First-principles data

Task: estimate the DFT-HSE06 result for RbInClF3 (Cmcm).
Answer: calculated direct band gap 5.33 eV

Q: What does DFT-r2SCAN give for Y2ZrO5 (P-1)?
A: The calculated direct band gap is 4.42 eV.

Task: estimate the DFT-HSE06 result for Sr2La2N3H (R-3m).
Answer: calculated direct band gap 1.61 eV, mass per unit volume 5.41 g/cm3 and formation energy with respect to competing phases 6 meV/atom

In experiments on SbSeI (Pnma), the density is 5.88 g/cm³ (298 K, X-ray).
Q: What does HSE06+D3 give for SbSeI (Pnma)?
A: The calculated direct band gap is 2.03 eV, the mass per unit volume is 6.15 g/cm3 and the formation energy with respect to competing phases is -48 meV/atom.

Task: estimate the DFT-HSE06 result for In2P2O7 (P2_1/c).
Answer: calculated direct band gap 4.87 eV

Q: What does r2SCAN+U give for LiMoF6 (P-1)?
A: The calculated direct band gap is 1.64 eV.

Q: What does DFT-HSE06 give for Cr2S2ICl (Pmm2)?
A: The calculated direct band gap is 1.43 eV.

Q: What does DFT-HSE06 give for K2SiO3 (Cmcm)?
A: The calculated direct band gap is 5.79 eV.

Q: What does DFT-HSE06 give for SrIrH7 (P2_12_12_1)?
A: The calculated direct band gap is 4.19 eV.

Task: estimate the r2SCAN+rVV10 result for TlH2PO3 (P1).
Answer: calculated direct band gap 4.79 eV

As measured, GaAlO3 (alloy, R-3c) has a band gap of 6.45 eV (film, XPS energy-loss onset).
Q: What does DFT-HSE06 give for GaAlO3 (R3m)?
A: The calculated direct band gap is 4.91 eV, the mass per unit volume is 5.07 g/cm3 and the formation energy with respect to competing phases is 57 meV/atom.

Q: What does DFT-HSE06 give for Ba2Sr2As2O (I4/mmm)?
A: The calculated direct band gap is 1.21 eV.

Q: What does DFT-HSE06 give for Hg2BOF3 (Cm)?
A: The calculated direct band gap is 3.47 eV.

Measurements on MgNb2O6 (Pbcn) find an optical gap of 4.2 eV (single crystal, 15 K, optical absorption edge).
Task: estimate the DFT-HSE06 result for MgNb2O6 (Pbcn).
Answer: calculated direct band gap 5.20 eV

Task: estimate the DFT-HSE06 result for SrY2Se4 (P2/m).
Answer: calculated direct band gap 2.05 eV

Q: What does HSE06+D3 give for ZrPo3Cl6 (P2)?
A: The calculated direct band gap is 1.87 eV, the mass per unit volume is 5.15 g/cm3 and the formation energy with respect to competing phases is 54 meV/atom.

Task: estimate the DFT-HSE06 result for K3MoOHS4 (Pmn21).
Answer: calculated direct band gap 2.79 eV

Experiment gives Bi0.5Na0.5TiO3 (rhombohedral perovskite, R3c) a band gap of 3.3 eV.
Q: What does DFT-r2SCAN give for NaBiTi2O6 (Amm2)?
A: The calculated direct band gap is 3.05 eV.

Q: What does DFT-HSE06 give for LiMnAs (P4/nmm)?
A: The calculated direct band gap is 1.82 eV.

Task: estimate the DFT-HSE06 result for CaMg2GaN3 (P6_3/mmc).
Answer: calculated direct band gap 1.14 eV

Q: What does DFT-HSE06 give for CaThAs2 (R-3m)?
A: The calculated direct band gap is 1.25 eV.

Q: What does DFT-r2SCAN give for Li2CaNiH4 (I-42m)?
A: The calculated direct band gap is 1.46 eV.

Task: estimate the r2SCAN+rVV10 result for BiSnTe (P3m1).
Answer: calculated direct band gap 0.38 eV

Q: What does DFT-HSE06 give for BaBeF4 (I4_1/amd)?
A: The calculated direct band gap is 9.60 eV.